Computed values

formula & symmetry & system & method & remark & result & experiment \\
\hline
ZrCoSi & Pnma, orthorhombic & - & r2SCAN+rVV10 & - & density 6.73 g/cm³; energy above competing phases -36 meV/atom; cohesive energy 6.09 eV/atom; states at Fermi level 0.45 per eV per atom & - \\
β-MgPd3 & Pm-3m, cubic & (111) slab & RPBE & on (111), next to Mg and Pd & barrier to splitting adsorbed O2 in RPBE 0.18 eV; energy of O2's fragments side by side in RPBE -2.26 eV & - \\
NiC6ON2H4Cl2 & P2/c, monoclinic & - & r2SCAN+rVV10 & - & volume 11.4 Å³ per atom & volume = 11.98 Å³/atom (293 K, diffraction) \\
Ni4Nb2O9 & Pbcn, orthorhombic & - & r2SCAN & - & formation energy -1.99 eV per atom & - \\
SrNiSn2 & Cmcm & - & r2SCAN+rVV10 & - & shear modulus 34 GPa; Young's modulus 87 GPa & - \\
BaYCuTe3 & Cmcm, orthorhombic & face: (0 1 1) & a search for surface states (r2SCAN+rVV10) & - & theoretical part of the gap that surface states fill 0.23 eV; theoretical reach of filled surface states into the gap 0.23 eV; theoretical reach of empty surface states into the gap 0.00 eV & - \\
Ca3Pd6Ga2 & Im-3m, cubic & - & r2SCAN & - & shear modulus 38 GPa; Young's modulus 100 GPa & - \\
Sc3MgIr4 & Im-3m, cubic & - & r2SCAN & - & theoretical band gap 0.00 eV & - \\
LaMgHg & P-62m, hexagonal & - & r2SCAN+rVV10 & - & net magnetic moment 0.00 μB per atom & - \\
K2Cu5Te5 & Cmcm & (130) surface & r2SCAN & - & surface energy 0.26 J/m² & - \\
AlGePo & R-3m & - & r2SCAN+rVV10 & - & density 5.77 g/cm³; energy above competing phases -15 meV/atom; cohesive energy 3.58 eV/atom & - \\
TiWB & Cmcm, orthorhombic & (111) slab & r2SCAN & - & work function 4.66 eV & - \\